| Compound | Space group | System | Theory | Remark | Result | measured |
|---|---|---|---|---|---|---|
| tetragonal Ca2Ge2MgPb | No. 115 | ordering with P-4m2 symmetry, 67% of pairs unlike | DFT (PBEsol) | - | E − E(P-4m2 order, 100% unlike pairs) 23.07 meV atom⁻¹ | - |
| tetragonal HfO8Si2Sn | No. 119 | - | r2SCAN meta-GGA | - | calculated band gap 3.3 eV | - |
| rhombohedral GaO3Sc | No. 155 | - | MACE-MPA-0 (machine-learned potential) | without LO-TO splitting | ω_max(Γ) 628 cm⁻¹ | - |
| HfNbCN | R3m | - | DFT (PBEsol) | - | formation energy from the elements -1.3 eV/atom | - |
| dhcp Al | P63/mmc | +2.25% shear strain between [1-100] and [11-20] | DFT (PBE) | - | mean nearest-neighbour distance 2.823 angstrom; smallest first-neighbour distance of aluminum 2.823 angstrom; maximum first-shell bond length around aluminum 2.879 angstrom | - |
| orthorhombic BaIInO2 | No. 63 | - | SevenNet-0 (machine-learned potential) | without LO-TO splitting | ω_max(Γ) 494 cm⁻¹ | - |
| cubic strontium titanium oxide | - | +2.4% strain along [110], no Poisson relaxation | HSE06 hybrid DFT | - | calculated band gap 3.2 eV | unstrained SrTiO3 (Pm-3m): band gap = 3.2 eV (298 K) |
| boron antimonide | - | 2D sheet | PET-OMat-S (machine-learned potential) | - | frequency of the lowest Γ-point optical mode (negative values denote imaginary frequencies) 125.8 cm⁻¹ | - |
| hexagonal AsClMgNi | No. 187 | - | PET-OMat-S (machine-learned potential) | - | formation energy from the elements -0.2 eV/atom | - |
| monoclinic HfN4Nb2V | No. 10 | (100) biaxial strain, ε = -0.8% | DFT-LDA | - | DOS near EF (about ±0.2 eV) 0.535 states/eV per atom; E_strain 1.962 meV atom⁻¹; half-trace of the in-plane stress tensor (compression negative) -3.666 GPa | - |
| tetragonal LaO7Ta2Tl | No. 123 | - | SevenNet-l3i5 (machine-learned potential) | without LO-TO splitting | ω_max(Γ) 869 cm⁻¹ | - |
| orthorhombic PbSr | No. 63 | - | WC | - | volume 35 Å³ per atom | volume = 35.66 Å³/atom (diffraction) |
| SrCaRu2O6 | I-42m | -0.5% biaxial strain in the (001) plane | SevenNet-l3i5 (machine-learned potential) | - | volume 12 Å³ per atom | - |
| orthorhombic Al4Cu2NiPt | No. 47 | - | DFT (PBEsol) | - | frequency of the lowest Γ-point optical mode (negative values denote imaginary frequencies) 80.32 cm⁻¹ | - |
| cubic Ba2CoO6W | No. 225 | (001) biaxial strain, ε = +1.5% | r2SCAN+rVV10 | - | total magnetic moment per atom 0.3 Bohr magnetons per atom | unstrained Ba2CoO6W (Fm-3m): saturation moment per atom = 0.21 μB (in a saturating field, 1.6 K, pulsed-field magnetization) |
| tetragonal BrGe2PZr2 | No. 99 | - | PET-MAD-S 1.6 (machine-learned potential) | - | isotropic shear modulus μ (Hill approximation) 63.57 GPa; modulus of elasticity (Hill average) 157.8 GPa; elastic constant C11 164.1 GPa; elastic constant C12 69.12 GPa; elastic constant C13 68.88 GPa; elastic constant C33 173.7 GPa | - |
| orthorhombic As3In7PSb3 | No. 44 | - | DFT (PBE) | - | lattice parameter a 4.496 angstrom; b 4.496 angstrom; cell length c 44.32 angstrom; mass density 5.282 g/cc; mean nearest-neighbour distance 2.720 angstrom; smallest first-neighbour distance of arsenic 2.701 angstrom | - |
| monoclinic GePt8Si7 | No. 6 | - | DFT-LDA | - | calculated band gap 0.0 eV | - |
| CoNi3GeSi3 | Pm | at 6 GPa | MACE-MPA-0 (machine-learned potential) | - | volume 12 Å³ per atom | - |
| rhombohedral BiLi2O6V | No. 146 | keeping the Li2BiNbO6 lattice | PBE0 | - | calculated smallest valence-to-conduction band gap at the same k-point 3.236 eV | - |
| titania-B | - | - | DFT (PBEsol) | - | calculated smallest valence-to-conduction band gap at the same k-point 2.958 eV | TiO2 (anatase, I41/amd): smallest direct gap = 3.5 eV |
| orthorhombic NbS8Ti2V | No. 47 | - | AM05 | doubtful | volume 19 Å³ per atom | - |
| trigonal silicon dioxide | No. 154 | at p = 9 GPa | HSE03 | - | calculated smallest valence-to-conduction band gap at the same k-point 7.983 eV | SiO2 (P42/mnm) at ambient pressure: optical gap = 8.75 eV (single crystal, 290 K, optical absorption threshold) |
| monoclinic O6Sr2TeZn | No. 12 | - | SevenNet-0+D3(BJ) (machine-learned potential) | - | volume 13 Å³ per atom | - |
| cubic Al12Ta | No. 204 | - | PET-OMat-S (machine-learned potential) | without LO-TO splitting | ω_max(Γ) 336 cm⁻¹ | - |
| hexagonal AlCuGd | No. 194 | - | PET-OMat-S (machine-learned potential) | - | formation energy from the elements -0.4 eV/atom | - |
| orthorhombic Mo2Se8TaW | No. 25 | (010) biaxial strain, ε = -2.4% | PBE+D3(BJ) | - | E_strain 16.91 meV atom⁻¹; half-trace of the in-plane stress tensor (compression negative) -5.698 GPa | - |
| B2 AuTi | - | - | WC | - | total magnetic moment per atom 0.4 Bohr magnetons per atom | - |
| monoclinic N4Ti7Zr | No. 8 | (001) biaxial strain, ε = -2% | PET-OMat-S (machine-learned potential) | - | volume 13 Å³ per atom | - |
| trigonal La3O6Y | No. 156 | (0001) biaxial strain, ε = -0.5% | DFT (PBE) | - | electron effective mass m* 1.59 m_0 | - |
| PdNiGe2 | Pmn21 | +3.6% biaxial strain in the (001) plane | r2SCAN meta-GGA | - | calculated band gap 0.0 eV | - |
| LaIrGe3 | I4mm | - | r2SCAN meta-GGA | - | DOS near EF (about ±0.2 eV) 0.276 states/eV per atom | - |